{"compound": "Hf2VC3", "space_group": "I4/mmm", "method": "DFT-PBEsol", "ΔHf [eV atom⁻¹]": -0.7}
{"compound": "Ca2ZrTeO6", "space_group": "C2/m", "method": "SevenNet-l3i5 (machine-learned potential)", "bulk modulus [GPa]": 137}
{"compound": "InNbO2S2", "space_group": "P21", "system": "+1.6% (001) biaxial strain", "method": "DFT-PBE", "calculated Eg (direct) [eV]": 1.746}
{"compound": "TiSiC2", "space_group": "P63mc", "method": "DFT-PBEsol", "ΔHf [eV atom⁻¹]": -0.1}
{"compound": "SiTe2", "system": "nanosheet", "method": "DFT-PBEsol", "density of states within about 0.2 eV of the Fermi energy [states/eV per atom]": 0.445}
{"compound": "WSn2NbS8", "space_group": "P3m1", "method": "PBE+D3(BJ)", "ΔHf [eV atom⁻¹]": -0.6}
{"compound": "TiSSe", "system": "nanosheet", "method": "DFT-PBE", "ΔHf [eV atom⁻¹]": -1.2}
{"compound": "SiGeN2O", "space_group": "P21", "system": "-1% (100) biaxial strain", "method": "DFT-PBEsol", "maximum first-shell bond length around nitrogen [Å]": 1.834, "out-of-plane strain normal to (100) [%]": 0.580}
{"compound": "zinc-blende GaP", "space_group": "F-43m", "method": "GLLB-SC", "calculated Eg (direct) [eV]": 2.693, "experiment": "smallest direct gap = 2.78 eV (E0 end point of the alloy series)"}
{"compound": "Heusler Co2MnGa", "space_group": "Fm-3m", "method": "DFT (r2SCAN)", "bulk modulus [GPa]": 188}
{"compound": "α-NaN3", "system": "under an applied pressure of 1.5 GPa", "method": "GW (G0W0@PBE)", "calculated energy band gap [eV]": 7.8}
{"compound": "TiSi2", "space_group": "Fm-3m", "method": "DFT-PBEsol", "remark": "doubtful: the cell is unstable against strain in DFT", "C11 [GPa]": 2.43, "C12 [GPa]": 146.5, "C44 [GPa]": -56.16}
{"compound": "ordered Sn0.25Si0.75C", "space_group": "P3m1", "method": "GFN1-xTB (tight binding)", "volume [Å³ per atom]": 12}
{"compound": "IrPt3Si4", "space_group": "Pm", "method": "PET-OMat-S (machine-learned potential)", "remark": "without LO-TO splitting", "highest-frequency Γ mode without LO–TO splitting [cm-1]": 423}
{"compound": "ordered Ge0.1Si0.9", "space_group": "R3m", "system": "+2% [1-100] uniaxial strain", "method": "DFT-PBEsol", "remark": "doubtful: the k-points may have missed a band edge, or a crossing of bands", "effective mass of electrons [m0]": 0.28}
{"compound": "TaMoN2", "space_group": "P-6m2", "method": "DFT-PBE", "volume [Å³ per atom]": 11}
{"compound": "CdZn3S4", "space_group": "P3m1", "system": "+0.75% biaxial strain in the (10-10) plane", "method": "Stillinger-Weber (force field)", "E_strained − E_unstrained [meV atom⁻¹]": 0.970, "direction-averaged in-plane stress σip (positive for tension) [GPa]": 0.977}
{"compound": "WMn2Sn", "space_group": "Fm-3m", "system": "+2.4% (001) biaxial strain", "method": "DFT-PBE", "volumetric mass density [g/cm³]": 11.77, "average nearest-neighbor distance [Å]": 2.665, "shortest bond length from Mn to its first coordination sphere [Å]": 2.665, "maximum first-shell bond length around manganese [Å]": 2.665, "out-of-plane strain normal to (001) [%]": -1.853}
{"compound": "ordered WSi1.5Ge0.5", "space_group": "Amm2", "system": "+1.6% (001) biaxial strain", "method": "PET-MAD-S 1.6 (machine-learned potential)", "E_strained − E_unstrained [meV atom⁻¹]": 8.951, "direction-averaged in-plane stress σip (positive for tension) [GPa]": 6.351}
{"compound": "Cs2CoZn2O4", "space_group": "C2/c", "method": "PBE+U", "net spin moment [Bohr magnetons per atom]": 0.0}
{"compound": "MoRu9", "space_group": "P-6m2", "system": "under biaxial strain of -1.5% in the (0001) plane, other dimensions fixed", "method": "DFT-PBEsol", "calculated energy band gap [eV]": 0.0}
{"compound": "ordered Sc0.75In0.25N", "space_group": "C2/m", "system": "-1% (001) biaxial strain", "method": "DFT-PBE", "calculated energy band gap [eV]": 1.0}
{"compound": "ordered MoSe0.5Te1.5", "space_group": "P3m1", "system": "-1% [0001] uniaxial strain", "method": "DFT (r2SCAN)", "calculated energy band gap [eV]": 0.5}
{"compound": "SnMoSe4", "space_group": "P-6m2", "system": "+0.75% (0001) biaxial strain", "method": "DFT (r2SCAN)", "calculated energy band gap [eV]": 0.0}